K4I2O9 (P63/mmc): theory against experiment

Volume
- calculated, DFT-r2SCAN: 17.13 Å³/atom
- expt.: 17.10 Å³/atom (diffraction)